Simulation summary

Formula & Symmetry & System & Method & Remark & Result & expt. \\
\hline
RhNb & Pmma & +1% [010] uniaxial strain & r2SCAN & - & density of states within about 0.2 eV of the Fermi level 0.976 states/eV per atom; mean Fermi velocity 4.093 10⁵ m/s; energy relative to the unstrained cell 1.516 meV/atom; uniaxial stress, positive in tension 2.864 GPa & - \\
TiMoSeTe3 & - & sheet, on the lattice of WMoSeTe3 & LDA & - & density of states within about 0.2 eV of the Fermi level 0.757 states/eV per atom & - \\
In & I4/mmm & - & PBE+D3 & - & density of states within about 0.2 eV of the Fermi level 0.452 states/eV per atom; mean Fermi velocity 14.74 10⁵ m/s & - \\
GeSiCSn & Pmm2 & at 5 GPa & TPSS & - & density of states within about 0.2 eV of the Fermi level 0.250 states/eV per atom; mean Fermi velocity 8.725 10⁵ m/s & - \\
PtSiCSn & P3m1 & at a pressure of 12 GPa & RPBE & - & density of states within about 0.2 eV of the Fermi level 0.276 states/eV per atom & - \\
Ti4CN3 & C2/m & +0.8% [100] uniaxial strain & LDA & - & density of states within about 0.2 eV of the Fermi level 0.361 states/eV per atom; energy relative to the unstrained cell 0.908 meV/atom; uniaxial stress, positive in tension 3.876 GPa & - \\
BiNbSe4 & Cmmm & - & revPBE & doubtful & density of states within about 0.2 eV of the Fermi level 0.273 states/eV per atom & - \\
ScAuAsCl & P3m1 & cell parameters taken from AuInAsCl & LDA & doubtful & density of states within about 0.2 eV of the Fermi level 0.702 states/eV per atom; mean Fermi velocity 1.277 10⁵ m/s & - \\
1T-TiSe2 & - & -1% equibiaxial strain in (0001) & r2SCAN & - & density of states within about 0.2 eV of the Fermi level 0.243 states/eV per atom; mean Fermi velocity 3.595 10⁵ m/s & - \\
ScTaPd6 & P4/mmm & +3% uniaxial strain along [110] & r2SCAN & doubtful & density of states within about 0.2 eV of the Fermi level 0.246 states/eV per atom & - \\
L12 Fe3Pd & - & - & PBEsol & - & density of states within about 0.2 eV of the Fermi level 1.066 states/eV per atom; spin polarisation near the Fermi level -72.70 %; largest spin moment on one atom 2.728 μB & - \\
FeBr3 & P63/mcm & on the lattice of FeCl3 & r2SCAN & - & density of states within about 0.2 eV of the Fermi level 0.507 states/eV per atom; spin polarisation near the Fermi level 60.01 %; largest spin moment on one atom 3.521 μB & unstrained FeBr3 (R-3): ordered moment = 4.9 μB (single crystal, for Fe, 4.8 K, single-crystal neutron diffraction) \\